First-principles data

cubic CoS2 (Pa-3, cubic)
functional: DFT-PBEsol
cell volume per atom: 13.1 A^3/atom
experimental value: volume = 14.16 Å³/atom (295 K, diffraction)

trigonal Ba2SrZrTi2O9 (P-3m1, trigonal)
functional: DFT-PBEsol
largest normal-mode wavenumber at the simulation cell's Brillouin-zone center: 789.4 1/cm

cubic BaF2 (Fm-3m), (111) surface, 10.8 Å film
functional: PET-MAD-S 1.6 (machine-learned potential)
surface formation energy: 0.37 J/m2
experimental value: surface energy = 0.28 J/m² ((111) face, cleavage)

tetragonal Na3Ag3O2I2 (P-4m2, tetragonal), neutral oxygen interstitial, 30-atom cell, from the pure elements
functional: DFT-PBEsol
defect formation energy: 0.17 eV

hexagonal LiO (P-62m, hexagonal)
functional: r2SCAN0
computed widest DOS gap near the Fermi level EF: 5.394 eV
computed occupied-unoccupied gap: 5.394 eV
experimental value: LiO (P63/mmc): optical gap = 3.0 eV (powder, 295 K, UV/Vis diffuse reflectance)

tetragonal LaPt2Si2 (I4/mmm, tetragonal), neutral silicon interstitial, 25-atom cell
functional: BLYP
electronic DOS in a window of about ±0.4 eV centered on the Fermi energy: 0.535 states/eV per atom

trigonal SnGe2SeTe2 (P3m1, trigonal), sulfur on the tellurium site (3-fold site), 1 in 8
functional: PET-OMAD-S (machine-learned potential)
ΔE_sub: -0.24 eV

InAlAsSb (R3m), neutral As-on-Sb antisite, 28-atom cell
functional: PBE+D3
computed occupied-unoccupied gap: 0.000 eV

orthorhombic Ca2Ag7(001) slab (Cmcm, orthorhombic), 14.3 Å film
functional: SCAN
electronic DOS in a window of about ±0.2 eV centered on the Fermi energy: 0.395 states/eV per atom

rhombohedral Bi2Te2Se (R3m, rhombohedral), 2D form, 2 layers
functional: r2SCAN+D3(BJ)
remark: doubtful
EA: 5.06 eV

rhombohedral GeSb2Se2Te2 (R3m, rhombohedral), 2D form, 1 layer
functional: DFT (LDA)
remark: doubtful
ionization potential: 5.31 eV

rhombohedral TiRh(11-20) slab (R-3m, rhombohedral), 10.2 Å film
functional: vdW-DF-cx
remark: doubtful: it includes the strain energy of another functional's geometry
surface formation energy: 2.21 J/m2

tetragonal SnSb(100) slab (I-4m2, tetragonal), 6.1 Å film
functional: DFT-PBE
computed band-gap energy: 0.00 eV
experimental value: bulk SnSb (alloy, R-3m): band gap = 0 eV (metallic, no gap)

half-Heusler HfNiSi
functional: rSCAN
hole conductivity effective mass (directional harmonic mean): 0.632 m₀

monoclinic ScYO3(100) slab (C2/m, monoclinic), 5.8 Å film
functional: SevenNet-l3i5 (machine-learned potential)
surface formation energy: 0.75 J/m2

MgCd2Ag3 (P-3m1)
functional: DFT-PBE
computed band-gap energy: 0.00 eV